Y3N2 (R-3m) | HSE06+D3(BJ) | volume 18 Å³/atom
orthorhombic Hf$_3$ZrTi$_2$Au$_3$Cu$_3$ (Cmm2, No. 35) | SevenNet-0 (machine-learned potential) | volume 17 Å³/atom
cubic Mg$_3$ZnO$_4$ (Pm$\bar{3}$m, No. 221), (001) biaxial strain, ε = -1% | PET-MAD-S 1.6 (machine-learned potential) | volume 9 Å³/atom
tetragonal Cs$_3$Ag$_2$I (P4/mmm, No. 123) | rev-vdW-DF2 | volume 46 Å³/atom
rhombohedral GaAlN$_2$ (R$\bar{3}$m, No. 166) | r2SCAN | volume 9 Å³/atom
A15 Ta$_3$Sn, (001) biaxial strain, ε = -2.4% | vdW-DF3-opt1 | volume 18 Å³/atom; vs experiment: unstrained Ta3Sn (Pm-3n): volume = 18.36 Å³/atom (diffraction)
tetragonal Ti$_3$Zn$_2$Ga (P4/mmm, No. 123), (001) biaxial strain, ε = +0.75% | r2SCAN | volume 15 Å³/atom
rhombohedral MgBiO$_3$ (R$\bar{3}$, No. 148), (10$\bar{1}$0) biaxial strain, ε = +1% | r²SCAN+D4 | volume 14 Å³/atom
KSrNb2O6 (P4/mmm) | HSE06 | volume 13 Å³/atom
cubic ZrNi$_4$Ga (F$\bar{4}$3m, No. 216) | SOGGA | volume 12 Å³/atom
zincblende boron phosphide (F$\bar{4}$3m, No. 216) | r²SCAN+rVV10 | volume 12 Å³/atom; vs experiment: volume = 11.68 Å³/atom (diffraction)
tetragonal BaSnN$_2$ (P4/nmm, No. 129) | PBEsol | volume 18 Å³/atom
Sr2CaAg (P4mm) | SevenNet-0 (machine-learned potential) | volume 39 Å³/atom
orthorhombic AgNCO (Cmcm, No. 63) | HSE06+D3 (remark: doubtful: it relaxed to a cell whose proportions differ from the given one's by over 8%) | volume 16 Å³/atom
cubic Sc$_3$InN$_4$ (P$\bar{4}$3m, No. 215) | r2SCAN | volume 15 Å³/atom
CdI2-type silicon disulfide, +0.75% uniaxial strain parallel to [11$\bar{2}$0] | PET-OMAD-S+D3(BJ) (machine-learned potential) | volume 17 Å³/atom; vs experiment: unstrained SiS2 (I-42d): volume = 21.34 Å³/atom (diffraction)
monoclinic Ga$_2$AlN$_2$Sb (Cm, No. 8) | PET-OMAD-S (machine-learned potential) | volume 15 Å³/atom
trigonal SrTiP₂O₈ (P-3) | BLYP | volume 14 Å³/atom; vs experiment: SrTiP2O8 (C2/c): volume = 12.90 Å³/atom (293 K, diffraction)
tetragonal Ti$_2$SiC (P4/mmm, No. 123), +1% uniaxial strain parallel to [100] | SevenNet-l3i5 (machine-learned potential) | volume 14 Å³/atom
triclinic MgGa$_2$Se$_3$Te (P1, No. 1) | rMS-RPBEl | volume 29 Å³/atom
tetragonal MgScHf (I4mm, No. 107) | PBEsol | volume 22 Å³/atom
SbGaSO6 (P312) | PBEsol | volume 11 Å³/atom
trigonal In$_3$PAsSb (P3m1, No. 156) | optPBE-vdW | volume 31 Å³/atom
cubic Ni$_2$Au (Fd$\bar{3}$m, No. 227) | r²SCAN+rVV10 | volume 12 Å³/atom